DFT results

* hexagonal Ti₅Si₃C (P6₃/mcm), point defect C_Si×, 36-atom cell: GGA-PBE DOS near E_F (about ±0.4 eV) 0.554 states/eV per atom
* monoclinic K₂PbSiTe₄ (C2/m), (010) surface, 4.2 Å film: GGA-PBE electron affinity 3.08 eV
* monoclinic Y₂Lu₂S₃O₃ (C2): GGA-PBEsol (remark: doubtful: it includes the strain energy of another functional's geometry) ΔE_mix vs. R32 YLuO₃ and R32 YLuS₃ 121.3 meV/atom
* LaTiSi2 (Pmn21), (100) surface, 9.3 Å film: GGA-PBEsol mean nearest-neighbor separation 2.589 Å, film thickness (nucleus to nucleus) 7.950 Å, separation of the closest pair of atoms 2.380 Å
* zinc blende ZnS (F4̄3m): PET-MAD-S 1.6 (machine-learned potential) V/N 19.6 Å³/atom [measured: volume = 19.78 Å³/atom (diffraction)]
* monoclinic Ag₄Pb₂SiGeS₈ (C2): RPBE (remark: doubtful: it includes the strain energy of another functional's geometry) ΔE_mix vs. Aem2 Ag₂PbGeS₄ and Aem2 Ag₂PbSiS₄ -0.558 meV/atom
* epsilon-Ag₃Sn, (100) surface, 4.9 Å film: GGA-PBE mean nearest-neighbor separation 2.984 Å, film thickness (nucleus to nucleus) 2.584 Å, separation of the closest pair of atoms 2.978 Å
* tetragonal PdPb₂ (I4/mcm): r2SCAN meta-GGA DOS near E_F (about ±0.4 eV) 0.455 states/eV per atom